DFT results

crystal  space group  system  method  remark  result  expt.
monoclinic TiVSi4  #5  -  DFT-r2SCAN  -  density of states N(E) averaged over approximately EF ± 0.4 eV 0.422 states/eV per atom  -
Mg3CdF8  P2/m  neutral F vacancy (site 3 of 4), 24-atom cell  DFT-r2SCAN  -  mean outward relaxation of the nearest neighbours around the defect 0.001 Å; maximum displacement of a host atom from its unrelaxed position 2.681 Å  -
tetragonal CaPbTe2  #123  neutral lead-on-calcium antisite defect, 32 atoms per supercell  DFT-PBE  -  calculated E_LUMO − E_HOMO 1.018 eV  -
trigonal Ga5AlP6  #156  tin dopant on a gallium site (site 1 of 5), doped with 5% tin  DFT-PBE  -  cell length a 3.904 Å; c 19.21 Å; doped-site bond distance d_avg, averaged over the 4 nearest neighbours 2.534 Å; volumetric strain based on volume per atom 1.357 %  -
(11-20)-oriented trigonal Cd2AsCl surface  #156  film 4.4 angstroms in thickness  WC  doubtful: it includes the strain energy of another functional's geometry  E_surf 0.1 J/m2  -
trigonal Hf2ZrSe6  #162  -  PBE+D3(BJ)  -  cell length a 6.450 Å; c 6.071 Å; D_calc 6.999 g/cm3; nearest-neighbor distance averaged over all atoms 2.671 Å; average spacing between adjacent layers 6.072 Å  -
monoclinic ordered WS1.5Se0.5  #6  2D sheet, 2L  r²SCAN+D3(BJ)  -  orientationally averaged effective hole mass (harmonic average) 1.013 m₀  -
K5Ba2Sb3  -  (100)-oriented film, ~9 Å thick, indexed on the ordered crystal's axes  DFT-PBEsol  -  cell length a 5.808 Å; lattice parameter b 25.43 Å; nearest-neighbor distance averaged over all atoms 3.489 Å; vertical distance between the top and bottom atoms 6.445 Å  -
KNbO3  Pm-3m  -  DFT-PBE  -  average volume per atom 13 A^3/atom  KNbO3 (P4mm): volume 12.98 Å³/atom (diffraction)
(100)-oriented trirutile MgSb2O6 surface  -  film 4.7 angstroms in thickness  r²SCAN+D4  -  electron affinity (EA) 6.1 eV  -
(001)-oriented monoclinic Ni3In2Bi2 surface  #12  film 15.4 angstroms in thickness  DFT-PBEsol  -  WF 4.3 eV  -
orthorhombic MgSiP2  #33  -  DFT-HSE06  -  calculated Eg 2.6 eV  MgSiP2 (chalcopyrite, I-42d): band gap 2.03 eV (298 K, pseudodirect, E perpendicular to c, photoconductivity)
Si2P2S  Cmc21  (010) surface, 9.4 Å film  DFT-PBE  doubtful: it includes the strain energy of another functional's geometry  E_surf 0.7 J/m2  -
half-Heusler TiPtGe  F-43m  (110) surface, 6.4 Å film  DFT-PBE  -  WF 4.3 eV  -
trigonal ordered W0.5Mo0.5S0.5Se1.5  #156  neutral sulfur vacancy, 24 atoms per supercell  HSE06@PBE  doubtful: the step to a band edge, which was taken from another method's bands, may not hold here  calculated largest energy gap near the Fermi level 0.924 eV; calculated E_LUMO − E_HOMO 0.924 eV  -
(100)-oriented orthorhombic ordered RuP0.5Sb0.5 surface  #31  film 7.9 angstroms in thickness  MACE-MPA-0 (machine-learned potential)  -  E_surf 1.2 J/m2  -